| crystal | symmetry | functional | V/N [A^3/atom] | measured |
|---|---|---|---|---|
| berlinite AlO$_4$P | No. 154 | PBE | 13.8 | volume = 12.89 Å³/atom (diffraction) |